Calculated properties

[r²SCAN] BiSrBa₂O₆ (R-3): average QTAIM charge of Ba = 1.60 e, average QTAIM charge of Sr = 1.60 e, average QTAIM charge of Bi = 2.60 e, average QTAIM charge of O = -1.23 e
[r2SCAN+rVV10] PdRb₄O₂ (R-3m): theoretical smallest direct gap = 1.34 eV
[HSE] YLa₃Se₆ (Pnnm): theoretical band-gap energy = 1.1 eV
[r2SCAN+rVV10] C₂₂H₃₂MnN₁₂O₁₀ (P-1): distance to the convex hull = 181 meV atom⁻¹, cohesive energy Ec = 4.71 eV atom⁻¹, ρ = 1.69 g cm⁻³
[HSE] Ce₂BaK₃O₆ (C2/m): magnitude of the largest Ce magnetic moment within atomic spheres = 0.89 Bohr magnetons
[r²SCAN] GaMnCe₃S₇ (P6₃): average QTAIM charge of Ce = 1.92 e, average QTAIM charge of Mn = 1.20 e, average QTAIM charge of Ga = 1.31 e, average QTAIM charge of S = -1.18 e
[r2SCAN shifted to the HSE06 gap] FrClF₄ (Immm): refractive index in the long-wavelength limit = 1.67, electronic part of the relative permittivity (εel) = 2.78, refractive index at a wavelength of 589 nm = 1.69, long-wavelength refractive-index anisotropy = 0.342, birefringence value (Δn) at λ = 589 nm = 0.371, Abbe number (νd) = 36
[r2SCAN+rVV10] C₆H₃Cl₂OTl (P2₁/c): average volume per atom = 14 Å^3/atom [measured: volume = 14.44 Å³/atom (100 K, diffraction)]
[r2SCAN+rVV10] ZrHoSb (I4/mmm): absorptive part of the interband relative permittivity at 3 eV = 12, absorptive part of the interband relative permittivity at 5 eV = 10
[r²SCAN] Pt₆YCa₅ (Cmmm): 4d-projected electron count per Y site in the occupied bands = 2.1, mean energy of the filled yttrium 4d states measured from the Fermi level = -3.17 eV, 5d-projected electron count per Pt site in the occupied bands = 9.4, mean energy of the filled platinum 5d states measured from the Fermi level = -2.82 eV
[r2SCAN+U] MnSnRuO6 (P42nm): logarithmic volume derivative of the magnetic moment = 1.39, bulk modulus of elasticity = 208 GPa
[r2SCAN+rVV10] Cs3SmEr2Se6 (C2/m): E_form = -2.0 eV atom⁻¹
[r²SCAN] CoNi5 (C2/m): average volume per atom = 11 Å^3/atom
[r²SCAN] InTl₂LiF₆ (Fm-3m): average volume per atom = 15 Å^3/atom
[r²SCAN] Sr2SiS4 (Pnma): CBM effective mass = 0.72 mₑ
[r²SCAN] orthorhombic CaTiO3 (Pnma): mh* along c = 2.8 mₑ, effective hole mass parallel to a = 3.4 mₑ, mh* along b = 3.7 mₑ